a symmetry test for piezoelectricity predicts that KGeI3 (Pnma) has a maximum piezoelectric energy-harvesting FOM (e31,f)²/(ε_0ε_r) of 0.0 GPa, a hydrostatic piezoelectric coefficient dh of 0.0 pC/N, a largest shear component of the piezoelectric tensor dij of 0.0 pC/N and a maximum thickness-shear electromechanical coupling coefficient k² of 0.0 %.
r2SCAN+rVV10 predicts that Mo2IrB2 (Immm) has a ΔEf of -0.43 eV atom⁻¹.
r2SCAN+rVV10 predicts that Rb3Cd2Cl7 (I4/mmm) has a ΔEf of -1.90 eV atom⁻¹.
DFT (r2SCAN) predicts that Mg2Zn3Al (P63/mmc) has a spectral bandwidth of optical hyperbolicity of 0.00 eV, a metric chroma (C*) of 2, a perceptual lightness L* of 91, a colour coordinate a* of -1, a CIE b* of -1 and a minimum plasma frequency over polarization directions of 5.73 eV.
r2SCAN+rVV10 predicts that BaAu2Bi2 (P4/nmm) has a spectral bandwidth of optical hyperbolicity of 0.00 eV, a metric chroma (C*) of 5, a perceptual lightness L* of 77, a colour coordinate a* of 1, a CIE b* of 5 and a minimum plasma frequency over polarization directions of 2.48 eV.
r2SCAN+rVV10 predicts that CaBiI (P4/nmm) has a crystallographic density Dx of 6.44 g/cc, an E_hull (compound itself excluded from the hull) of 34 meV atom⁻¹, a cohesive energy (E_coh) of 3.27 eV atom⁻¹ and a D(EF) of 0.16 per eV per atom.
In the lab, ScS (Fm-3m) shows a resistivity of 20 μΩ cm (300 K). DFT (r2SCAN) gives rock-salt ScS (Fm-3m) a ρ(300 K) of 33.0 μΩ-cm.
r2SCAN+rVV10 predicts that KNaTe (Pnma) has a ΔEf of -1.21 eV atom⁻¹.
r2SCAN+rVV10 predicts that ZnGeSe2 (P3m1) has a volume per atom of 23.1 Å³ per atom.
isotropic Eliashberg theory in PBEsol predicts that L21 YPd2In has an isotropic Eliashberg Tc of 1.0 K.
hybrid DFT (HSE06) gives CsHgI2Br (Pmm2) a calculated bandgap of 2.51 eV.
r2SCAN+rVV10 gives BaTeO3 (R3m) a magnetic moment per atom of 0.00 μB/atom.